monoclinic Bi3Sb2Se2 (C2/m, no. 12) (on the lattice of Bi3Sb2Te2) was studied in DFT-PBEsol, where its electronic density of states near the Fermi level (within about 0.2 eV) equals 0.351 states/eV per atom.
rhombohedral CdPb4S2Se3 (R3m, no. 160) (at 8 GPa) was studied in DFT-PBEsol, where its volume change equals -10.04 %.
trigonal ordered Cd0.5Hg0.5S0.25Te0.75 (P3m1, no. 156) (-0.5% biaxial strain in the (0001) plane) was studied in Stillinger-Weber (force field), where its energy difference ΔE with respect to the unstrained lattice equals 0.423 meV per atom and its ⟨σ∥⟩ (tension positive) equals -0.434 GPa.
tetragonal AlZn2Hf5 (I4/mmm, no. 139) was studied in PET-MAD-S 1.6 (machine-learned potential), where its elastic stiffness constant C44 equals 78.30 GPa, its Poisson's ratio (Voigt–Reuss–Hill average) equals 0.307, its speed of sound (longitudinal, polycrystalline) equals 3.844 km s⁻¹, its polycrystalline transverse sound velocity equals 2.028 km s⁻¹ and its θD^el equals 253.3 K.
As measured, SnSe (Fm-3m) has a = 5.99 Å (NaCl type, 298 K). As measured, SnSe (Pnma) has a density of 6.179 g/cm³ (273 K). Within rev-vdW-DF2, rock salt SnSe (Fm-3m, no. 225) is found to have a density of 6.000 g/cc, a mean nearest-neighbour distance of 3.013 Å, a unit-cell edge length a of 6.026 Å and a shortest Sn–X distance (X any atom) of 3.013 Å.
rhombohedral CuGePS (R3m, no. 160) was studied in DFT-PBEsol, where its electronic density of states near the Fermi level (within about 0.2 eV) equals 0.085 states/eV per atom, its GH equals 41.02 GPa, its Young's modulus E in the Hill approximation equals 106.6 GPa, its elastic stiffness constant C11 equals 142.8 GPa, its elastic stiffness constant C12 equals 66.81 GPa and its elastic stiffness constant C13 equals 49.78 GPa.
Within r2SCAN0, triclinic C8H6O4S2W (P-1, no. 2) is found to have a calculated minimum vertical band gap of 3.460 eV.
cubic GaLiC4N4 (P-43m, no. 215) was studied in WC (remark: without LO-TO splitting), where its highest optical phonon frequency at Γ equals 2249 cm^-1.
cubic GaFeCr2 (F-43m, no. 216) was studied in AM05 (remark: doubtful), where its magnetic moment equals 0.24 μ_B/atom.
Tl2AsBi (I-42d) was studied in DFT-HSE06, where its calculated energy gap equals 0.00 eV.
Measurements on unstrained SiC (3C (zinc blende), F-43m) find a highest zone-centre phonon of 797.5 cm⁻¹ (292 K, FTIR reflectance). Within DFT-PBEsol, 3C-SiC (F-43m) (+1% biaxial strain in the (111) plane) (remark: without LO-TO splitting) is found to have a highest optical phonon frequency at Γ of 783 cm^-1.
rhombohedral GaTiBr6 (R-3, no. 148) was studied in DFT-r2SCAN, where its density equals 4.600 g/cc, its mean nearest-neighbour distance equals 2.552 Å, its unit-cell edge length a equals 6.513 Å, its lattice parameter c equals 17.60 Å and its average Ga-site bond length (6 nearest neighbors) equals 2.643 Å.
orthorhombic ordered Ga0.25In0.75P0.5Sb0.5 (Amm2, no. 38) was studied in PET-OMAD-S (machine-learned potential), where its GH equals 23.23 GPa, its Young's modulus E in the Hill approximation equals 60.76 GPa, its Poisson's ratio (Voigt–Reuss–Hill average) equals 0.308, its Vickers hardness HV from an empirical formula equals 3.507 GPa, its speed of sound (longitudinal, polycrystalline) equals 3.979 km s⁻¹ and its polycrystalline transverse sound velocity equals 2.096 km s⁻¹.
Within DFT-PBEsol, InGa3Sb3As (R3m) (-2% uniaxial strain along [11-20]) is found to have a cell volume per atom of 28.2 Å³ per atom.
Within r2SCAN+SOC, LiZrPd2 (P63/mmc) is found to have an electronic density of states near the Fermi level (within about 0.2 eV) of 0.469 states/eV per atom.
trigonal VCu3O4 (P-3m1, no. 164) was studied in rev-vdW-DF2 (remark: doubtful), where its me* equals 4.18 mₑ.
Ag6CdGa (P4/mmm) was studied in DFT-r2SCAN, where its electronic density of states near the Fermi level (within about 0.2 eV) equals 0.304 states/eV per atom.
cubic He (Fm-3m, no. 225) was studied in rVV10 (remark: doubtful: two programs disagree under rVV10), where its cell volume per atom equals 16.9 Å³ per atom.
Within SCAN, monoclinic ReMoSe4 (P21/m, no. 11) (remark: doubtful: it includes the strain energy of another functional's geometry) is found to have a ΔEf of -0.42 eV per atom.
rhombohedral SnBi2PtO6 (R3, no. 146) was studied in DFT-HSE06, where its electronic density of states near the Fermi level (within about 0.2 eV) equals 0.368 states/eV per atom.
monoclinic InSbF6 (C2/m, no. 12) (+3% uniaxial strain along [100], other dimensions held) was studied in DFT-HSE06, where its calculated minimum vertical band gap equals 4.755 eV, its orientationally averaged effective hole mass (harmonic average) equals 0.964 mₑ, its energy difference ΔE with respect to the unstrained lattice equals 0.231 meV per atom and its σ_uniaxial (tensile > 0) equals 1.210 GPa.
Within DFT-HSE06, monoclinic ordered ZnSe0.25Te0.5S0.25 (Cm, no. 8) (+0.8% uniaxial strain along [001]) is found to have a largest Zn–ligand distance in the first coordination shell of 2.670 Å and a mean transverse normal strain of -0.215 %.
Within TASK, monoclinic ordered In0.75Ga0.25Te0.25Se0.5S0.25 (P2/m, no. 10) is found to have a calculated energy gap of 1.47 eV.
Within WC, cubic MoKCs2F6 (Fm-3m, no. 225) (remark: doubtful) is found to have a me* of 4.96 mₑ.